First-principles data

DFT (r2SCAN) run on NbRhSn in F4̄3m, under uniaxial strain of +0.75% in the [111] direction finished: volume = 19.6 Å³ per atom; vs measured: unstrained NbRhSn (F-43m): volume 19.21 Å³/atom (diffraction)
PBEsol+DMFT run on Ir4NiSi2 in R-3m, +1.5% biaxial strain in the (0001) plane finished: computed band gap = 0.00 eV
AK13 run on Ga5PAs3Sb in Imm2 finished: hole mass (harmonic mean over directions) = 0.182 m_e
PET-OMAD-S (machine-learned potential) run on CaAg₂Ga in R3̄m (remark: without LO-TO splitting) finished: highest zone-center phonon = 211 cm⁻¹
DFT (PBEsol) run on YNiAuZn in R3m finished: density of states within about 0.2 eV of the Fermi level = 0.555 states/eV per atom, mean Fermi velocity = 5.319 10⁵ m/s
WC run on Fe₂In₃ in P3̄m1 finished: magnetic moment = 0.87 μB per atom
hybrid DFT (HSE06) run on Zn₄SSeTe₂ in P3m1 finished: computed band gap = 1.45 eV
DFT (PBEsol) run on SnTi₂CGe₂ in I4̄m2, lattice fixed to that of SnSi₂CGe₂ (remark: without LO-TO splitting) finished: highest zone-center phonon = 688 cm⁻¹
r²SCAN+rVV10 run on Cu2Sb-type MnAlGe, at p = 10 GPa finished: volume = 13.7 Å³ per atom; vs measured: MnAlGe (P4/nmm) at ambient pressure: volume 15.15 Å³/atom (diffraction)
B3LYP run on In2AlGaAs2Sb2 in Pm finished: computed band gap = 0.52 eV
DFT (PBEsol) run on In3AlN2Sb2 in Cm finished: formation energy = 0.12 eV per atom
DFT (PBEsol) run on La4HfZr3Ge4 in C2/m finished: density of states within about 0.4 eV of the Fermi level = 1.199 states/eV per atom, highest zone-centre vibration of the computed cell = 214.9 cm⁻¹, energy of mixing from LaZrGe and LaHfGe in the I4/mmm structure = 0.132 meV/atom